Calculated properties

BaSr3Hg4In4 [Pm, monoclinic], lattice parameters set to BaSr3Zn4In4 values by r²SCAN (remark: without LO-TO splitting) => highest phonon wavenumber at q = 0 (without LO–TO splitting) 160 1/cm
L21 TiCo2Al by HSE06 (remark: doubtful) => electronic density of states near the Fermi level (within about 0.2 eV) 0.207 states/eV per atom, spin polarisation near the Fermi level 93.53 %, maximum local spin moment 1.124 μB; vs measured: ordered moment 0.35 μB (for Co)
MgGaAlSeS2Te [P1, triclinic] by AM05 => average volume per atom 25.7 Å³ per atom
SrEuCu2As2 [P-3m1, trigonal] by HSE06 => net spin moment 1.17 μB/atom
GaGeS [R-3m, rhombohedral] by rev-vdW-DF2 => lattice parameter along the a axis 3.801 Å, c 32.52 Å, mass density 4.271 g cm⁻³, average nearest-neighbour interatomic distance 2.396 Å
Cs2MoF5 [P4/mmm, tetragonal], +1.5% equibiaxial strain in (001), other strain components zero by HSE06 (remark: not the ground state; without LO-TO splitting) => highest phonon wavenumber at q = 0 (without LO–TO splitting) 504 1/cm
BiSc3S2Te4 [R3m, rhombohedral] by TASK => conduction-band effective mass 0.96 m_0
LuAgSSe [R-3m, rhombohedral], (11-20)-plane biaxial strain: -3% by PBEsol => calculated E_gap 1.28 eV